Calculated properties

Calculations on Ag3Cu3Sn2 (space group Pmm2) with PET-OMat-S (machine-learned potential) yield a volume of 17 Å³/atom.
In the lab, unstrained VSi2 (P6422) shows a volume of 12.82 Å³/atom (diffraction). With PBE, we obtain for C40 VSi2 (-4.5% (10-10) biaxial strain) a volume of 12 Å³/atom.
Measurements on AuCu (tetra-auricupride, P4/mmm) find a density of 15.03 g/cm³. Calculations on AuCu (space group Pm-3m) with PBE yield a density of 14.45 g/cm³, a mean distance to the nearest neighbour of 2.689 Å, a lattice constant a of 3.105 Å and a shortest distance from Au to another atom of 2.689 Å.
Experiment gives InSb (F-43m) a band gap of 0.17 eV (zincblende, 300 K). Calculations on InSb with LAK (remark: doubtful: so small a gap may close between the k-points) yield a calculated band gap of 0.1 eV.
With PBE, we obtain for Cu2GaAlO4 (space group P2/m) (pressurized to 7.5 GPa) a mean electron effective mass of 0.56 m_e.
Calculations on CaMnOS (space group Pmmm) with PBE yield a density of states within about 0.2 eV of the Fermi level of 0.353 states/eV per atom, a mean Fermi velocity of 3.610 10⁵ m/s, a spin polarisation near the Fermi level of -39.51 % and a largest spin moment on one atom of 3.576 μB.
Calculations on WMo2VS8 (space group P3m1) (+3% strain along [11-20], no Poisson relaxation) with PBE+D3(BJ) yield a mean distance to the nearest neighbour of 2.387 Å, a shortest distance from V to its first shell of neighbours of 2.349 Å and a longest distance from V to its first shell of neighbours of 2.368 Å.
With r2SCAN+D4, we obtain for CaMgCl4 (space group C2/m) a mean electron effective mass of 0.59 m_e.
With PET-OMAD-S (machine-learned potential), we obtain for Hf2ZrTiO8 (space group I-42m) a volume of 11 Å³/atom.
With PBE, we obtain for TaSi2C2Sn (space group P3m1) (remark: doubtful: it includes the strain energy of another functional's geometry) a formation energy of 0.2 eV/atom.
Calculations on Sc2Ge2Se5 (space group P-3m1) with HSE06 yield a calculated smallest direct gap of 1.199 eV.
Calculations on Pb3SnS4 (space group P4/mmm) with LDA yield a calculated band gap of 0.0 eV.